Calculated properties

- Pt2Sc2O7 (Fd-3m): r2SCAN formation energy -2.15 eV/atom
- Mg2NbN3 (C2/c): r2SCAN formation energy -1.24 eV/atom
- Ta4AlC3 (P63/mmc): r2SCAN formation energy -0.66 eV/atom
- Ga5SnSb3Te (P1): r2SCAN+rVV10 formation energy -0.19 eV/atom
- LuHf4N5 (I4/m): r2SCAN formation energy -1.93 eV/atom
- MgRu4Si3 (P4/mmm): r2SCAN formation energy -0.58 eV/atom
- CrSBr (F-43m): r2SCAN formation energy -1.04 eV/atom
- MgPdIn4 (I4/mcm): r2SCAN formation energy -0.31 eV/atom
- TlV2Cl8 (C2/m): r2SCAN formation energy -1.42 eV/atom
- TaNiAs (Pnma): LDA formation energy -0.51 eV/atom
- Co4Be3B (P4/mmm): r2SCAN formation energy -0.19 eV/atom
- Cu2ZnSiTeS3 (P1): r2SCAN+rVV10 formation energy -0.52 eV/atom
- SiS2 (P42/mnm): r2SCAN formation energy -0.38 eV/atom; vs expt.: SiS2 (Ibam): formation enthalpy -250 kJ/mol (298 K, thermochemical tables)
- Ba3CoN3 (P63/m): r2SCAN formation energy -0.62 eV/atom
- Ca2YSe3 (P-3m1): PBEsol formation energy -1.98 eV/atom
- ordered HgSe0.5S0.5 (P-4m2): r2SCAN formation energy -0.22 eV/atom
- Ca2RhPtP2 (Pmc21): r2SCAN formation energy -1.19 eV/atom
- Gd2SnI2 (P-3m1): r2SCAN+rVV10 formation energy -1.28 eV/atom
- titanite-type CaAlTaO5: HSE06 formation energy -3.16 eV/atom
- Zn3AlO4 (I-42m): r2SCAN formation energy -1.89 eV/atom
- Y5Co2Au (I4/mcm): r2SCAN formation energy -0.29 eV/atom
- Mg2CdZn2Se5 (Imm2): r2SCAN+rVV10 formation energy -1.04 eV/atom
- Cu4AuAl (C2/m): r2SCAN formation energy -0.15 eV/atom
- Cu2CoSiO5 (C2/m): r2SCAN+U formation energy -1.66 eV/atom
- MgHgSi2As4 (I-4): r2SCAN formation energy -0.24 eV/atom
- Sc3RuB7 (Cmcm): r2SCAN formation energy -0.84 eV/atom
- MnPd19 (P4/mmm): r2SCAN formation energy -0.08 eV/atom
- Pb3Zn3(TeO6)(PO4)2 (P321): HSE06 formation energy -1.72 eV/atom
- NaAgAs (Imm2): r2SCAN formation energy -0.31 eV/atom
- RhSi2 (Fm-3m): r2SCAN formation energy -0.50 eV/atom
- Cr2SiB2 (Cmmm): r2SCAN formation energy -0.32 eV/atom
- 9R Li (R-3m): optB86b-vdW formation energy 0.00 eV/atom